Computed values

[DFT (LDA)] MgCdZn₂O₄ (P4mm) (remark: doubtful: it includes the strain energy of another functional's geometry): formation enthalpy = -1.35 eV atom⁻¹
[DFT (PBE)] CoPd₃Si₄ (P4mm): formation enthalpy = -0.46 eV atom⁻¹
[DFT (PBEsol)] Pb4Mg4S7Se (Cm): m_h* (harmonic average over directions) = 0.376 m_0
[PET-OMat-S (machine-learned potential)] YScN₂ (P4/mmm), -1.5% [100] uniaxial strain (remark: without LO-TO splitting): top zone-centre optical mode = 506 1/cm
[DFT (LDA)] monoclinic InGaO3 (C2/m): m_e* = 0.19 m_0
[DFT (PBEsol)] HfZrSi₂O₈ (I-4m2): a = 6.584 Å, unit cell dimension c = 5.962 Å, mass density = 5.832 g/cc, mean NN distance = 1.709 Å
[DFT (PBEsol)] HfV₃Si₈ (Amm2), -1.5% [001] uniaxial strain: near-Fermi-level density of states (DOS, window half-width ≈ 0.4 eV) = 0.526 states/eV per atom, strain energy = 1.130 meV atom⁻¹, uniaxial tensile stress (negative in compression) = -1.893 GPa
[rVV10] Sn₄SOSeTe (Pm) (remark: doubtful: the gap is so narrow that the bands may be inverted): m_h* (harmonic average over directions) = 0.436 m_0
[MACE-MPA-0 (machine-learned potential)] TaSbSe₅ (I4mm): frequency of the lowest Γ-point optical mode (negative values denote imaginary frequencies) = -40.82 1/cm
[DFT (PBEsol)] SnGeTi₂O₈ (P3), pressurized to 3 GPa: m_h* (harmonic average over directions) = 3.075 m_0
[PBE+U] MnNiB₃O₇ (Cmme): formation enthalpy = -2.29 eV atom⁻¹
[PBE+D3(BJ)] HgZnPI (Pmm2), +2% (001) biaxial strain, out-of-plane dimension fixed: computed E_gap = 1.17 eV
[DFT (PBEsol)] NiCu₇ (C2/m), +2.4% (001) biaxial strain, out-of-plane dimension fixed: mean NN distance = 2.528 Å, d_min(Cu–first shell) = 2.525 Å, largest Cu–ligand distance in the first coordination shell = 2.608 Å
[rigid-ion Morse (force field)] SrZnSn₂O₆ (P4/mmm): atomic volume = 13.2 Å³/atom
[DFT (PBE)] RbI (Fm-3m), using the RbBr cell parameters (remark: without LO-TO splitting): top zone-centre optical mode = 100 1/cm [observed: RbI (Fm-3m): highest zone-centre phonon 76 cm⁻¹ (film, far-infrared transmission)]
[WC] Ru₂Rh (Cmcm), -3% (100) biaxial strain, out-of-plane dimension fixed: computed E_gap = 0.00 eV
[DFT (PBE)] SnGeSeTe (R3m), -1% biaxial strain in the (11-20) plane: atomic volume = 27.7 Å³/atom
[PET-OMat-S (machine-learned potential)] zinc blende ZnS: atomic volume = 20.2 Å³/atom [observed: volume 19.78 Å³/atom (diffraction)]
[DFT (PBE)] WMo₂ (Fmmm), biaxially strained by +0.75% in the (001) plane: a = 3.193 Å, unit cell dimension b = 4.515 Å, unit cell dimension c = 13.38 Å, mass density = 12.94 g/cc, mean NN distance = 2.739 Å, d_min(W–first shell) = 2.744 Å
[r²SCAN+rVV10] NaSb₂NbO₆ (P4mm), pressurized to 2 GPa: m_e* = 0.57 m_0
[DFT (LDA)] ZnCdGaAl₃O₈ (R3m), biaxially strained by -0.75% in the (0001) plane: m_e* = 0.31 m_0
[GFN1-xTB (tight binding)] InB₃N₄ (P-43m): bulk modulus K = 249 GPa
[DFT (PBE)] LaIr₃ (R-3m), biaxially strained by -0.8% in the (0001) plane (remark: doubtful: the average over energy may be far from the value at the Fermi level itself, and can even change the other way): near-Fermi-level density of states (DOS, window half-width ≈ 0.4 eV) = 0.861 states/eV per atom
[PET-OMat-S (machine-learned potential)] wurtzite InP (P6₃mc) (remark: without LO-TO splitting): top zone-centre optical mode = 313 1/cm [observed: InP (zincblende, F-43m): highest zone-centre phonon 308.2 cm⁻¹ (4.2 K, quoted from earlier work)]